Computed values

Formula & Space group & Case & Method & Remark & Result & measured \\
\hline
ordered Ba$_{0.5}$Sr$_{0.25}$Ca$_{0.25}$ & Pmmm, #47 & - & r2SCAN & - & room-temperature resistivity 52.6 μΩ·cm & - \\
NaAuBaTe$_{2}$ & P2/c, #13 & - & PET-OMat-S (machine-learned potential) & - & G$_{VRH}$ 7.64 GPa; Hill Young's modulus E$_{H}$ 20.53 GPa; maximum zone-centre phonon frequency ω$_{max}$ of the modelled cell 186.8 cm^-1; polycrystalline Poisson's ratio ν (Hill average) 0.344; longitudinal acoustic velocity (polycrystalline average) 2.416 km/s; transverse elastic wave velocity in the polycrystal 1.178 km/s & - \\
RhRuAl$_{2}$ & Fm$\bar{3}$m, #225 & - & PBEsol & - & formation energy -0.90 eV/atom & - \\
RhPdCu$_{6}$ & P4/mmm, #123 & - & PBEsol & - & G$_{VRH}$ 51.29 GPa; Hill Young's modulus E$_{H}$ 140.9 GPa; elastic stiffness constant C$_{11}$ 214.1 GPa; elastic stiffness constant C$_{12}$ 177.5 GPa; elastic stiffness constant C$_{13}$ 166.6 GPa; elastic stiffness constant C$_{33}$ 221.3 GPa & - \\
barium zirconium oxide (BaZrO$_{3}$) & I4/mcm, #140 & under +4.5% shear between [110] and [001] & MACE-MPA-0 (machine-learned potential) & - & strain energy per atom 7.296 meV per atom; shear component of the stress tensor 3.448 GPa & - \\
bismuth selenide chloride (BiSeCl) & P6$_{3}$mc, #186 & - & r2SCAN+D4 & - & formation energy -0.79 eV/atom & - \\
WTe2 & R3m & -1.5% biaxial strain in the (0001) plane & DD-RSH-CAM & - & computed band gap 1.31 eV & WTe2 (1T'): band gap 0.06 eV (monolayer, film, epitaxial, approximate, spin-orbit gap, STS and ARPES) \\
Cs$_{2}$Li$_{4}$AsSb & Pmm2, #25 & - & HSE06 & - & volume per atom 29.4 Å^3/atom & - \\
HfPt2Se3Te3 & P3m1 & - & rev-vdW-DF2 & - & volume per atom 25.3 Å^3/atom & - \\
WMoPd4 & P4/mmm & - & HSE06 & - & computed band gap 0.00 eV & - \\
Zn4SSeTe2 & R3m & - & Stillinger-Weber (force field) & without LO-TO splitting & highest-frequency Γ mode without LO–TO splitting 414 cm^-1 & - \\
tantalum digermanide (TaGe$_{2}$) & P4/nmm, #129 & - & WC & - & volume per atom 16.7 Å^3/atom & TaGe2 (P6222): volume 15.79 Å³/atom (diffraction) \\